| crystal | symmetry | theory | volume per atom [A^3/atom] | lab value |
|---|---|---|---|---|
| orthorhombic potassium cyanide | #59 | r2SCANh | 22.5 | - |
| olivine cadmium orthogermanate | - | r2SCAN | 13.8 | volume 13.54 Å³/atom (diffraction) |
| chromium(III) sulfate | #148 | optB88-vdW | 12.4 | volume 12.30 Å³/atom (diffraction) |
| indium hydroxide | #148 | r2SCAN | 9.0 | - |
| perovskite KMgF3 | Pm-3m | RPBE | 14.2 | volume 12.70 Å³/atom (diffraction) |
| Ag2PdO2 | #71 | r2SCAN+D3 | 13.3 | volume 13.56 Å³/atom (diffraction) |
| Ca2N | R-3m | OFR2 | 23.4 | volume 24.02 Å³/atom (298 K, diffraction) |
| aluminum chloride | #12 | r2SCAN | 23.4 | volume 22.09 Å³/atom (diffraction) |
| Tl2TeI6 | #14 | OFR2 | 39.6 | volume 40.12 Å³/atom (diffraction) |
| Hg3AsS4Br | #186 | SCAN | 25.7 | - |
| Sm4GaSbS9 | #41 | AM05 | 22.3 | volume 22.52 Å³/atom (293 K, diffraction) |
| half-Heusler ZrNiSn | F-43m | revPBE | 19.7 | volume 19.04 Å³/atom (diffraction) |